Computed values

Crystal & Symmetry & observed & Functional & Result \\
\hline
Hf3Ti4N7 & #160 & - & MACE-MPA-0 (machine-learned potential) & shear modulus (Hill average) 147.2 GPa; Young's modulus (Hill average) 371.9 GPa; elastic constant C11 454.8 GPa; elastic constant C12 159.3 GPa; elastic constant C13 174.7 GPa; elastic constant C33 433.2 GPa \\
Hf3C2Si & P63/mmc & - & PET-MAD-S 1.6 (machine-learned potential) & shear modulus (Hill average) 107.2 GPa; Young's modulus (Hill average) 266.4 GPa; elastic constant C11 309.3 GPa; elastic constant C12 105.3 GPa; elastic constant C13 118.4 GPa; elastic constant C33 254.7 GPa \\
Y2Sc4As3Te3 & #2 & - & MACE-MPA-0 (machine-learned potential) & shear modulus (Hill average) 43.28 GPa; Young's modulus (Hill average) 107.2 GPa; highest zone-centre vibration of the computed cell 220.3 cm⁻¹; energy of mixing from Sc2AsTe and Y2AsTe in the R-3m structure 15.33 meV/atom; Poisson's ratio (Hill average) 0.238; longitudinal speed of sound in a polycrystal 4.793 km/s \\
Co5Cu2 & #71 & - & EAM (force field) & shear modulus (Hill average) 62.15 GPa; Young's modulus (Hill average) 165.4 GPa; Poisson's ratio (Hill average) 0.331; longitudinal speed of sound in a polycrystal 5.276 km/s; transverse speed of sound in a polycrystal 2.651 km/s; elastic Debye temperature 394.3 K \\
MnAu2Ga & #225 & - & PET-OMat-S (machine-learned potential) & shear modulus (Hill average) 13.61 GPa; Young's modulus (Hill average) 39.14 GPa; elastic constant C11 107.8 GPa; elastic constant C12 104.3 GPa; elastic constant C44 37.35 GPa; Poisson's ratio (Hill average) 0.438 \\
TiPt5 & #65 & - & MEAM (force field) & shear modulus (Hill average) 75.24 GPa; Young's modulus (Hill average) 206.2 GPa; Poisson's ratio (Hill average) 0.370; longitudinal speed of sound in a polycrystal 4.428 km/s; transverse speed of sound in a polycrystal 2.011 km/s; elastic Debye temperature 272.4 K \\
Y8Si3Ge5O28 & #1 & - & DFT (PBEsol) & shear modulus (Hill average) 59.78 GPa; Young's modulus (Hill average) 157.9 GPa; highest zone-centre vibration of the computed cell 956.0 cm⁻¹; energy of mixing from Y2Ge2O7 and Y2Si2O7 in the P43212 structure 2.040 meV/atom; Poisson's ratio (Hill average) 0.320; longitudinal speed of sound in a polycrystal 6.869 km/s \\
Ta5Mo & #123 & - & EAM (force field) & shear modulus (Hill average) 72.22 GPa; Young's modulus (Hill average) 193.4 GPa; elastic constant C11 266.5 GPa; elastic constant C12 165.1 GPa; elastic constant C13 164.1 GPa; elastic constant C33 279.4 GPa \\
TiNbMoAl2 & P-1 & - & PET-OMAD-S (machine-learned potential) & shear modulus (Hill average) 64.42 GPa; Young's modulus (Hill average) 167.8 GPa; highest zone-centre vibration of the computed cell 364.8 cm⁻¹; energy of mixing from Ti2MoAl2 and Nb2MoAl2 in the C2/m structure -5.426 meV/atom; Poisson's ratio (Hill average) 0.302; longitudinal speed of sound in a polycrystal 6.109 km/s \\
Ga2Al2PSbAs2 & #6 & - & PET-OMat-S (machine-learned potential) & shear modulus (Hill average) 37.88 GPa; Young's modulus (Hill average) 94.20 GPa; highest zone-centre vibration of the computed cell 393.7 cm⁻¹; energy of mixing from Ga2Al2PAs3 and Ga2Al2PSb3 in the Pmm2 structure 16.52 meV/atom; Poisson's ratio (Hill average) 0.244; Vickers hardness (empirical estimate) 5.719 GPa \\
Rb2CaBr4 & #12 & - & PET-MAD-S 1.6 (machine-learned potential) & shear modulus (Hill average) 9.99 GPa; Young's modulus (Hill average) 24.91 GPa; Poisson's ratio (Hill average) 0.247; longitudinal speed of sound in a polycrystal 2.898 km/s; transverse speed of sound in a polycrystal 1.679 km/s; elastic Debye temperature 168.8 K \\
CuAgAl12 & C2/m & - & PET-OMAD-S (machine-learned potential) & shear modulus (Hill average) 37.02 GPa; Young's modulus (Hill average) 96.83 GPa; highest zone-centre vibration of the computed cell 325.8 cm⁻¹; energy of mixing from AgAl6 and CuAl6 in the R-3m structure 4.036 meV/atom; Poisson's ratio (Hill average) 0.308; longitudinal speed of sound in a polycrystal 5.983 km/s \\
Ba2CaRuFe2O9 & #164 & - & SevenNet-0 (machine-learned potential) & shear modulus (Hill average) 40.43 GPa; Young's modulus (Hill average) 109.1 GPa; elastic constant C11 205.3 GPa; elastic constant C12 83.84 GPa; elastic constant C13 74.01 GPa; elastic constant C33 215.9 GPa \\
TiTa6W5 & #71 & - & PET-OMat-S (machine-learned potential) & shear modulus (Hill average) 60.52 GPa; Young's modulus (Hill average) 166.2 GPa; Poisson's ratio (Hill average) 0.373; longitudinal speed of sound in a polycrystal 4.249 km/s; transverse speed of sound in a polycrystal 1.912 km/s; elastic Debye temperature 248.9 K \\
Pd4Ge & #65 & - & PET-MAD-S 1.6 (machine-learned potential) & shear modulus (Hill average) 50.78 GPa; Young's modulus (Hill average) 136.7 GPa; Poisson's ratio (Hill average) 0.346; longitudinal speed of sound in a polycrystal 4.536 km/s; transverse speed of sound in a polycrystal 2.203 km/s; elastic Debye temperature 293.6 K \\
Pb2Ti4O9Cl2 & #12 & - & SevenNet-0 (machine-learned potential) & shear modulus (Hill average) 25.15 GPa; Young's modulus (Hill average) 65.27 GPa; highest zone-centre vibration of the computed cell 846.6 cm⁻¹; Poisson's ratio (Hill average) 0.297; longitudinal speed of sound in a polycrystal 4.195 km/s; transverse speed of sound in a polycrystal 2.253 km/s \\
PtPd5Ag4 & #123 & - & EAM (force field) & shear modulus (Hill average) 43.90 GPa; Young's modulus (Hill average) 120.1 GPa; elastic constant C11 240.6 GPa; elastic constant C12 99.24 GPa; elastic constant C13 130.8 GPa; elastic constant C33 173.4 GPa \\
AgCuAl4 & #156 & - & EAM (force field) & shear modulus (Hill average) 32.30 GPa; Young's modulus (Hill average) 87.05 GPa; elastic constant C11 149.1 GPa; elastic constant C12 78.18 GPa; elastic constant C13 68.31 GPa; elastic constant C33 132.6 GPa \\
Sr3Cu2Sn4 & #12 & - & PET-MAD-S 1.6 (machine-learned potential) & shear modulus (Hill average) 27.35 GPa; Young's modulus (Hill average) 67.43 GPa; Poisson's ratio (Hill average) 0.233; longitudinal speed of sound in a polycrystal 3.750 km/s; transverse speed of sound in a polycrystal 2.213 km/s; elastic Debye temperature 238.8 K \\
Y3Ga2Sn2 & #12 & - & PET-OMat-S (machine-learned potential) & shear modulus (Hill average) 34.35 GPa; Young's modulus (Hill average) 87.14 GPa; highest zone-centre vibration of the computed cell 242.2 cm⁻¹; Poisson's ratio (Hill average) 0.269; longitudinal speed of sound in a polycrystal 4.217 km/s; transverse speed of sound in a polycrystal 2.372 km/s \\
HgSe & Cmc21 & HgSe (F-43m): shear modulus 14.8 GPa (isotropic average of measured elastic constants), Poisson's ratio 0.361 (isotropic average of measured elastic constants), Debye temperature 151 K & Stillinger-Weber (force field) & shear modulus (Hill average) 18.83 GPa; Young's modulus (Hill average) 50.37 GPa; Poisson's ratio (Hill average) 0.337; longitudinal speed of sound in a polycrystal 3.050 km/s; transverse speed of sound in a polycrystal 1.511 km/s; elastic Debye temperature 166.0 K \\
Zr2Nb2Pd & #139 & - & MACE-MPA-0 (machine-learned potential) & shear modulus (Hill average) 40.53 GPa; Young's modulus (Hill average) 110.3 GPa; elastic constant C11 207.8 GPa; elastic constant C12 98.64 GPa; elastic constant C13 93.94 GPa; elastic constant C33 196.5 GPa \\
Hf5ScRu4Ni2 & I4/mmm & - & MACE-MPA-0 (machine-learned potential) & shear modulus (Hill average) 65.65 GPa; Young's modulus (Hill average) 173.2 GPa; highest zone-centre vibration of the computed cell 246.9 cm⁻¹; energy of mixing from Sc3Ru2Ni and Hf3Ru2Ni in the P4/mmm structure -13.86 meV/atom; Poisson's ratio (Hill average) 0.319; longitudinal speed of sound in a polycrystal 4.518 km/s \\
Cd2Si2PAs3 & C2 & - & PET-MAD-S 1.6+D3(BJ) (machine-learned potential) & shear modulus (Hill average) 35.25 GPa; Young's modulus (Hill average) 90.65 GPa; Poisson's ratio (Hill average) 0.286; longitudinal speed of sound in a polycrystal 4.909 km/s; transverse speed of sound in a polycrystal 2.689 km/s; elastic Debye temperature 314.6 K \\
TiNb2TaCo4Si4 & #25 & - & PET-OMat-S (machine-learned potential) & shear modulus (Hill average) 63.50 GPa; Young's modulus (Hill average) 170.3 GPa; highest zone-centre vibration of the computed cell 409.1 cm⁻¹; Poisson's ratio (Hill average) 0.341; longitudinal speed of sound in a polycrystal 5.817 km/s; transverse speed of sound in a polycrystal 2.856 km/s \\
Mg2PbSnTe4 & #10 & - & DFT (PBEsol) & shear modulus (Hill average) 24.52 GPa; Young's modulus (Hill average) 62.83 GPa; Poisson's ratio (Hill average) 0.281; longitudinal speed of sound in a polycrystal 3.577 km/s; transverse speed of sound in a polycrystal 1.974 km/s; elastic Debye temperature 212.7 K \\
In6Ga4AsP5Sb4 & #5 & - & PET-OMat-S (machine-learned potential) & shear modulus (Hill average) 28.43 GPa; Young's modulus (Hill average) 71.74 GPa; highest zone-centre vibration of the computed cell 301.1 cm⁻¹; energy of mixing from In3Ga2As3Sb2 and In3Ga2P3Sb2 in the I-4m2 structure 1.886 meV/atom; Poisson's ratio (Hill average) 0.262; Vickers hardness (empirical estimate) 4.292 GPa \\
BaSrZn2Sn2 & P-3m1 & - & PET-OMAD-S (machine-learned potential) & shear modulus (Hill average) 27.73 GPa; Young's modulus (Hill average) 67.00 GPa; elastic constant C11 97.37 GPa; elastic constant C12 19.97 GPa; elastic constant C13 24.13 GPa; elastic constant C33 40.33 GPa \\
Ta4Ir & #87 & - & PET-MAD-S 1.6 (machine-learned potential) & shear modulus (Hill average) 53.75 GPa; Young's modulus (Hill average) 145.8 GPa; elastic constant C11 239.3 GPa; elastic constant C12 116.5 GPa; elastic constant C13 149.2 GPa; elastic constant C33 206.6 GPa \\
Ti2V4Co5Ir & Imm2 & - & PET-OMat-S (machine-learned potential) & shear modulus (Hill average) 40.56 GPa; Young's modulus (Hill average) 113.2 GPa; highest zone-centre vibration of the computed cell 289.8 cm⁻¹; energy of mixing from Ti6Co5Ir and V6Co5Ir in the Immm structure 13.47 meV/atom; Poisson's ratio (Hill average) 0.396; longitudinal speed of sound in a polycrystal 5.281 km/s \\
Hf3Ru3Ge2Si & #189 & - & MACE-MPA-0 (machine-learned potential) & shear modulus (Hill average) 90.57 GPa; Young's modulus (Hill average) 238.4 GPa; elastic constant C11 326.9 GPa; elastic constant C12 147.1 GPa; elastic constant C13 176.0 GPa; elastic constant C33 291.2 GPa \\
Zr2Ti2C3N & R-3m & - & PET-OMAD-S (machine-learned potential) & shear modulus (Hill average) 167.7 GPa; Young's modulus (Hill average) 405.3 GPa; elastic constant C11 454.2 GPa; elastic constant C12 120.1 GPa; elastic constant C13 127.4 GPa; elastic constant C33 425.1 GPa \\